Simulation summary

According to DFT (PBE), HfWO5 (space group Pm) (-1.5% biaxial strain in the (100) plane) has a lattice parameter along the a axis of 3.939 Å, a unit-cell edge length b of 3.768 Å, a lattice constant c of 6.558 Å, a crystal density of 7.628 g cm⁻³, an average nearest-neighbor distance of 1.897 Å and a minimum distance from O to its nearest neighbors of 1.802 Å.
At the DFT (PBE) level, high-temperature clinoenstatite (MgSiO3) (space group C2/c) (-1% uniaxial strain along [001]) shows a lattice parameter along the a axis of 10.21 Å, a unit-cell edge length b of 8.893 Å, a lattice constant c of 5.332 Å, a crystal density of 2.982 g cm⁻³, an average nearest-neighbor distance of 1.717 Å and a minimum distance from Si to its nearest neighbors of 1.615 Å. As measured, unstrained MgSiO3 (phase not stated) has a density of 3.19 g/cm³ (monoclinic).
At the DFT (PBE) level, full-Heusler MnNi2Ge (at 7.5 GPa) shows a lattice parameter along the a axis of 5.726 Å, a crystal density of 8.667 g cm⁻³, an average nearest-neighbor distance of 2.479 Å, a minimum distance from Ge to its nearest neighbors of 2.479 Å, a d_max from Ge to its first coordination shell of 2.479 Å and a volumetric strain of -4.142 %. Experiment gives MnNi2Ge (L2_1 Heusler, cubic, Fm-3m) at ambient pressure a = 5.822 Å (300 K, x-ray diffraction).
At the DFT (PBEsol) level, Ti2W2Cu (space group Cm) (-1% uniaxial strain along [010]) shows a lattice parameter along the a axis of 9.627 Å, a unit-cell edge length b of 3.202 Å, a lattice constant c of 6.818 Å, a crystal density of 11.61 g cm⁻³, an average nearest-neighbor distance of 2.643 Å and a minimum distance from Ti to its nearest neighbors of 2.664 Å.
According to DFT (PBEsol), a sheet of PtPI has a lattice parameter along the a axis of 3.625 Å, an average nearest-neighbor distance of 2.536 Å, a thickness d from the bottommost to the topmost atom of 3.040 Å, a minimum distance from I to its nearest neighbors of 2.797 Å and a d_max from I to its first coordination shell of 2.797 Å.
At the DFT (PBEsol) level, AlB3N2P2 (space group P3m1) shows a lattice parameter along the a axis of 3.030 Å, a lattice constant c of 10.00 Å, a crystal density of 3.119 g cm⁻³ and an average nearest-neighbor distance of 1.791 Å.
According to DFT (PBEsol), GeSiCSn (space group Cm) has a lattice parameter along the a axis of 24.21 Å, a unit-cell edge length b of 3.167 Å, a lattice constant c of 5.683 Å, a crystal density of 5.415 g cm⁻³, an average nearest-neighbor distance of 2.155 Å and a β (conventional cell) of 102.2 degrees.
At the DFT (PBE) level, Co3Ni5B4 (space group Amm2) (at 8 GPa) shows a lattice parameter along the a axis of 4.187 Å, a unit-cell edge length b of 6.969 Å, a lattice constant c of 6.975 Å, a crystal density of 8.380 g cm⁻³, an average nearest-neighbor distance of 2.058 Å and a minimum distance from Ni to its nearest neighbors of 2.096 Å.
According to r2SCAN meta-GGA, W4PtSi7 (space group Amm2) (at 4 GPa) has a lattice parameter along the a axis of 9.127 Å, a unit-cell edge length b of 4.516 Å, a lattice constant c of 7.933 Å, a crystal density of 11.45 g cm⁻³, an average nearest-neighbor distance of 2.573 Å and an average Pt-site bond length (10 nearest neighbors) of 2.644 Å.
According to DFT (PBE), a sheet of FeSe (remark: doubtful) has a lattice parameter along the a axis of 3.678 Å, an average nearest-neighbor distance of 2.304 Å and a thickness d from the bottommost to the topmost atom of 2.774 Å.
According to DFT (PBE), In2PtBi2 (space group C2/c) (+1.2% biaxial strain in the (001) plane) has a lattice parameter along the a axis of 12.21 Å, a unit-cell edge length b of 6.644 Å, a lattice constant c of 6.598 Å, a crystal density of 10.46 g cm⁻³, an average nearest-neighbor distance of 2.874 Å and a minimum distance from Bi to its nearest neighbors of 2.939 Å.
At the DFT (PBEsol) level, PbZrO3 (space group Pnma) shows a lattice parameter along the a axis of 5.831 Å, a unit-cell edge length b of 8.224 Å, a lattice constant c of 5.811 Å, a crystal density of 8.257 g cm⁻³, an average nearest-neighbor distance of 2.186 Å and a minimum distance from Zr to its nearest neighbors of 2.099 Å. As measured, PbZrO3 (Pbam) has a density of 8.3 g/cm³.